Simulation summary

| compound | symmetry | system | functional | remark | result | experimental value |
|---|---|---|---|---|---|---|
| murdochite-type Mg6MnO8 | - | under uniaxial strain of +1% in the [001] direction | BEEF-vdW | - | calculated bandgap energy 2.44 eV | - |
| Cd2 S1 Se3 Sn1 | Cm, monoclinic | Cm-ordered, unlike-pair fraction 67% | HSE06 | - | cell volume per atom 29.6 A^3/atom | - |
| NiPdGe2 | P21/m | - | PET-OMat-S (machine-learned potential) | without LO-TO splitting | highest phonon wavenumber at q = 0 (without LO–TO splitting) 243 1/cm | - |
| Cr3 Sn2 Te8 | C2/m, monoclinic | - | MACE-MPA-0 (machine-learned potential) | - | modulus of rigidity (Hill average) 12.35 GPa; Hill-averaged Young's modulus 31.79 GPa; Poisson's ratio (Voigt–Reuss–Hill average) 0.287; longitudinal wave velocity of the polycrystalline aggregate 2.634 km/s; speed of sound (shear waves, polycrystal) 1.441 km/s; Debye characteristic temperature from elastic data 153.3 K | - |
| C10H4Cl5NO2S | P-1, triclinic | under uniaxial strain of -2% in the [001] direction | r2SCAN+D3(BJ) | - | a-axis length 6.703 angstrom; length of lattice vector b 10.63 angstrom; cell length c 10.49 angstrom; density ρ 1.830 g cm⁻³; mean nearest-neighbour distance 1.343 angstrom; shortest center-to-vertex distance in the S coordination polyhedron 1.733 angstrom | C10H4Cl5NO2S (P-1): a = 6.65, b = 10.787, c = 10.857 Å (single crystal, 293.5 K, single-crystal X-ray diffraction, on the paper's own axes) |
| Sc5CuSe6S2 | R3m | -1% biaxial strain in the (0001) plane | CHGNet 0.3.0+D3(BJ) (machine-learned potential) | - | strain energy 0.718 meV/atom; average in-plane stress (σ_xx + σ_yy)/2 (tensile > 0) -0.548 GPa | - |
| O2 Sr1 Zn1 | R-3m, rhombohedral | (10-10) plane strained biaxially by +2%, remaining dimensions unchanged | DSH | - | calculated bandgap energy 5.21 eV | O2 Sr1 Zn1 (Pnma): band gap = 3.95 eV (nanostructure, optical absorption edge) |
| Sr2Ca2Sb2Se | I4/mmm | - | TPSSh | - | cell volume per atom 35.1 A^3/atom | - |
| W1 Zr8 | I4/mmm, tetragonal | (001) biaxial strain, ε = -0.5% | r²SCAN | - | electronic DOS in a window of about ±0.2 eV centered on the Fermi energy 1.548 states/eV per atom; strain energy 0.279 meV/atom; average in-plane stress (σ_xx + σ_yy)/2 (tensile > 0) -0.415 GPa | - |
| Co1 Cu3 Ni4 | P4/mmm, tetragonal | - | EAM (force field) | - | cell volume per atom 11.3 A^3/atom | - |
| C2H2BClF3N | P-1 | at 1.5 GPa | HSE06+D3(BJ) | - | calculated bandgap energy 6.34 eV | - |
| Au1 Cu1 Ni2 S8 | C2/m, monoclinic | - | r2SCAN+rVV10 | - | formation enthalpy -0.28 eV atom⁻¹ | - |
| Co1 Pt5 | C2/m, monoclinic | at 16 GPa | r²SCAN | - | longitudinal wave velocity of the polycrystalline aggregate 4.798 km/s; speed of sound (shear waves, polycrystal) 2.254 km/s; Debye characteristic temperature from elastic data 313.6 K | - |
| Cu1 Lu1 Sb2 | P4/nmm, tetragonal | - | r2SCAN+SOC | - | calculated bandgap energy 0.00 eV | - |
| C8H7SbTe2 | P21, monoclinic | (001) biaxial strain, ε = -0.5% | HSE06+D3(BJ) | - | calculated bandgap energy 1.06 eV | - |
| Hf3ZrO8 | I-42m | -2% biaxial strain in the (001) plane | LAK | doubtful | CBM effective mass 1.15 m_e | - |
| GaSn | P-6m2 | - | r²SCAN | - | cell volume per atom 23.1 A^3/atom | - |
| PtSn2Nb2S10 | P-3m1 | at 2 GPa | r2SCAN+rVV10 | - | electronic DOS in a window of about ±0.4 eV centered on the Fermi energy 0.251 states/eV per atom | - |
| MgCr3VSe8 | R3m | on the lattice of MgCr3VS8 | r²SCAN | - | total magnetic moment per atom 0.69 Bohr magnetons per atom | - |
| FeN | I4/mmm | - | optB86b-vdW | - | cell volume per atom 8.3 A^3/atom | FeN (F-43m): volume = 9.99 Å³/atom (diffraction) |
| Hg2 Mg2 S3 Te1 | Pmmm, orthorhombic | - | r²SCAN | - | electronic DOS in a window of about ±0.2 eV centered on the Fermi energy 0.150 states/eV per atom | - |
| Sn1 Ti3 | Pm-3m, cubic | fixed Sc3Sn cell | PBEsol | - | bulk modulus B 38 GPa | - |
| Au4 Ge1 | I-42m, tetragonal | - | PBEsol | - | cell volume per atom 18.4 A^3/atom | - |
| Mg2PN3 | Cmc21 | +1.2% uniaxial strain along [010] | PBEsol | - | strain energy 0.950 meV/atom; σ (uniaxial, tension positive) 2.443 GPa | - |